First-principles data

formula & symmetry & system & functional & remark & result & lab value \\
\hline
BiNaO2 & #11 & - & DFT (PBE) & - & cell parameter a 6.872 Å; unit-cell edge length b 3.453 Å; length of lattice vector c 6.987 Å; mass per unit volume 5.739 g/cm^3; mean nearest-neighbour (NN) spacing 2.205 Å; interaxial angle β in the conventional cell 112.9 ° & - \\
rutile-type PdF2 & P42/mnm & - & PET-MAD-S 1.6 (machine-learned potential) & - & average volume per atom 13.4 Å^3/atom & volume = 13.87 Å³/atom (diffraction) \\
Pb4Se3Te & #221 & neutral interstitial copper atom, 32-atom host supercell & DFT (PBEsol) & - & largest host-atom relaxation distance 0.380 Å & - \\
Cl2Fe & #136 & (100) face, 11.9 Å thin film & DFT (PBE) & not the ground state; doubtful & near-Fermi-level density of states (DOS, window half-width ≈ 0.2 eV) 0.853 states/eV per atom & - \\
In2Ga2AlSb5 & C2 & - & DFT (r2SCAN) & - & theoretical maximum bandgap in the neighbourhood of the Fermi energy 0.334 eV; theoretical highest occupied to lowest unoccupied eigenvalue gap 0.334 eV & - \\
Mo3S4Te4V & #6 & - & PET-MAD-S 1.6 (machine-learned potential) & doubtful: it includes the strain energy of another functional's geometry & energy relative to the composition-weighted average of VMo3Te8 and VMo3S8 in their Pm forms -12.10 meV per atom & - \\
chalcopyrite CuInS2 & #122 & (110) face, 3.9 Å thin film & MACE-MPA-0 (machine-learned potential) & - & specific surface energy 0.34 J m⁻² & - \\
GaAl4Sb5 & R3m & (11-20) surface, 8.7 Å film & MACE-MPA-0 (machine-learned potential) & - & specific surface energy 0.50 J m⁻² & - \\
CaPbS2 & R-3m & (11-20) surface, 4.1 Å film & DFT-LDA & - & E_vac − E_VBM 5.22 eV & - \\
Ga2S2Se & Imm2 & (100) surface, 7.5 Å film & DFT (PBE) & - & conduction band minimum below the vacuum level 3.94 eV & - \\
Br3GaIn3 & #221 & germanium on the gallium site, substituted fraction x = 1/4 & DFT (PBE) & doubtful & near-Fermi-level density of states (DOS, window half-width ≈ 0.4 eV) 0.293 states/eV per atom & - \\
MoSe2 & - & neutral selenium on the molybdenum site in a sheet, Se-rich limit, 36-atom supercell & DFT-LDA & doubtful: it includes the strain energy of another functional's geometry & energy of formation 3.42 eV & - \\
N2OSi2 & - & (110)-oriented film, ~9 Å thick, outermost N replaced by As & HSE06@PBE & - & theoretical direct band gap 2.193 eV & - \\
Al6SSe3Te2 & - & arsenic on the selenium site (site 2 of 2) in a sheet, substituted fraction x = 1/9 & DFT (PBEsol) & - & cell parameter a 6.617 Å; thickness between the outermost atoms 5.148 Å; average of the 3 shortest interatomic distances from the doping site 2.431 Å; areal strain based on area per atom 0.887 % & - \\
vacancy-ordered double perovskite Cs2WCl6 & Fm-3m & (110) surface, 7.2 Å film & DFT (PBEsol) & - & near-Fermi-level density of states (DOS, window half-width ≈ 0.2 eV) 1.482 states/eV per atom & - \\
PdSe & #164 & neutral palladium vacancy, 36-atom host supercell & DFT (r2SCAN) & - & near-Fermi-level density of states (DOS, window half-width ≈ 0.4 eV) 0.549 states/eV per atom & - \\